lithium silver oxide LiAgO (P-6m2) by r²SCAN → volume 12.8 Å³/atom
calcium yttrium nickel hydride CaYNiH5 (P2_1/m) by r²SCAN → volume 10.1 Å³/atom
CaScPt2 (Fm-3m) by PBEsol → volume 18.5 Å³/atom
RbSb(BF4)F3 (P2_1) by r²SCAN → volume 19.5 Å³/atom
SbSI (C2/m) by r2SCAN+rVV10 → volume 30.4 Å³/atom; vs experiment: SbSI (Pnma): volume = 29.49 Å³/atom (diffraction)
K4HBr3 (Pm-3m) by r2SCAN+rVV10 → volume 33.4 Å³/atom
Zr6FeAl2 intermetallic (P-62m) by PBEsol → volume 19.5 Å³/atom; vs experiment: volume = 20.29 Å³/atom (diffraction)
cesium zinc antimonide CsZnSb2 (P2_1/c) by r²SCAN → volume 38.9 Å³/atom
KAsP2O8 (C2/m) by r²SCAN → volume 13.0 Å³/atom
MgBCH (Pmn2_1) by r²SCAN → volume 9.4 Å³/atom
LiMg2In intermetallic (Fm-3m) by r²SCAN → volume 20.6 Å³/atom
calcium cobalt iron oxide Ca2CoFeO6 (R-3) by r2SCAN+U → volume 10.6 Å³/atom
half-Heusler TiFeSb by r²SCAN → volume 18.0 Å³/atom
strontium titanium germanide SrTiGe3 (P6_3/mmc) by r²SCAN → volume 21.0 Å³/atom
KHSe (P4mm) by r2SCAN+rVV10 → volume 23.0 Å³/atom
RhIrAl2 (P4/mmm) by r²SCAN → volume 13.3 Å³/atom
strontium mercury molybdenum oxide Sr2HgMoO6 (P2_1/c) by r²SCAN → volume 14.2 Å³/atom
cesium sodium rhodium hydride CsNaRhH5 (Pmm2) by r²SCAN → volume 15.1 Å³/atom
Dy4Rh3Pd2Bi4 intermetallic (P-43m) by r²SCAN → volume 22.9 Å³/atom
Y3Os2Ge3 (Cmcm) by PBE → volume 20.3 Å³/atom
technetium platinum boride TcPtB (R-3m) by r²SCAN → volume 12.0 Å³/atom
KSbCl4 (Cmc2_1) by r2SCAN+rVV10 → volume 30.3 Å³/atom
RbCu3S2 (C2/m) by HSE06 → volume 19.2 Å³/atom
titanium aluminum boride TiAl7B4 (P-3m1) by r²SCAN → volume 12.6 Å³/atom